First-principles data

We ran PW91 on Cu2Al3 (P-3m1, No. 164) and found that its density of states N(E) averaged over approximately E_F ± 0.2 eV is 0.272 states/eV per atom. When Al3P2As (P3m1, No. 156) (-1.2% uniaxial strain along [0001]) is calculated with HSE06@PBE, the calculated direct band gap is 3.106 eV. When Tl2BiSbTe4 (C2/m, No. 12) is calculated with PET-MAD-S 1.6 (machine-learned potential), the G_Hill is 14.28 GPa, the E_VRH is 36.59 GPa, the polycrystalline Poisson's ratio ν (Hill average) is 0.281, the polycrystalline longitudinal sound velocity is 2.515 km s⁻¹, the transverse wave speed c_T in a polycrystalline solid is 1.387 km s⁻¹ and the Debye temperature from elastic wave velocities is 140.8 K. We ran DFT (PBE) on Ni3Sn2Bi2 (Cm, No. 8) (at 3 GPa) and found that its atomic volume is 19.5 Å³/atom. We ran DFT (PBE) on L12 ScPt3 and found that its wavenumber of the lowest-lying optical phonon at the Brillouin zone centre (negative if imaginary) is 116.4 cm^-1. We ran DFT (PBE) on SnC (P63mc, No. 186) and found that its electron effective mass is 0.07 m0. We ran DFT (PBE) on Pb2FeNbO6 (P4/mmm, No. 123) (remark: doubtful: it includes the strain energy of another functional's geometry) and found that its ΔE_f is -1.70 eV per atom. We ran rev-vdW-DF2 on SnSi2CGe2 (P3m1, No. 156) and found that its unit cell dimension a is 3.211 Å, its cell parameter along the c axis is 12.34 Å, its crystallographic density D_x is 5.005 g/cm3 and its ⟨d_NN⟩ is 2.246 Å. When PtCoSi4 (R-3m, No. 166) is calculated with PET-OMat-S (machine-learned potential), the G_Hill is 47.49 GPa, the E_VRH is 129.9 GPa, the second-order elastic constant C11 is 233.0 GPa, the second-order elastic constant C12 is 124.8 GPa, the second-order elastic constant C13 is 134.1 GPa and the second-order elastic constant C33 is 217.9 GPa. We ran GW (G₀W₀@PBEsol) on FeSeS (Pmn21, No. 31) and found that its calculated electronic band gap is 0.73 eV. When cubic CsPbF3 (Pm-3m) (+2% biaxial strain in the (001) plane) is calculated with MACE-MPA-0 (machine-learned potential), the energy relative to the unstrained structure is 4.948 meV atom⁻¹ and the ⟨σ_∥⟩ (tension positive) is 1.606 GPa. When Be2TeS (P-4m2, No. 115) is calculated with DFT (PBE), the bulk modulus is 70 GPa. When ZrFeP (P-62m, No. 189) is calculated with SevenNet-l3i5 (machine-learned potential), the wavenumber of the lowest-lying optical phonon at the Brillouin zone centre (negative if imaginary) is 126.1 cm^-1. Experiment gives MnTe (hexagonal, P63/mmc) a density of 6 g/cm³ (298 K). We ran DFT (PBEsol) on MnTe (Fm-3m) (remark: not the ground state) and found that its unit cell dimension a is 5.603 Å, its crystallographic density D_x is 6.893 g/cm3 and its ⟨d_NN⟩ is 2.802 Å. When ScGaAl2N4 (Pm, No. 6) is calculated with PET-MAD-S 1.6 (machine-learned potential), the G_Hill is 88.24 GPa, the E_VRH is 227.8 GPa, the polycrystalline Poisson's ratio ν (Hill average) is 0.291, the polycrystalline longitudinal sound velocity is 8.635 km s⁻¹, the transverse wave speed c_T in a polycrystalline solid is 4.688 km s⁻¹ and the Debye temperature from elastic wave velocities is 687.6 K. Measurements on unstrained SiC (3C (zinc blende), F-43m) find a highest zone-centre phonon of 797.5 cm⁻¹ (292 K, FTIR reflectance). When 3C-SiC (F-43m, No. 216) (-3% biaxial strain in the (110) plane) is calculated with DFT (PBEsol) (remark: without LO-TO splitting), the ω_max(Γ) is 851 cm^-1.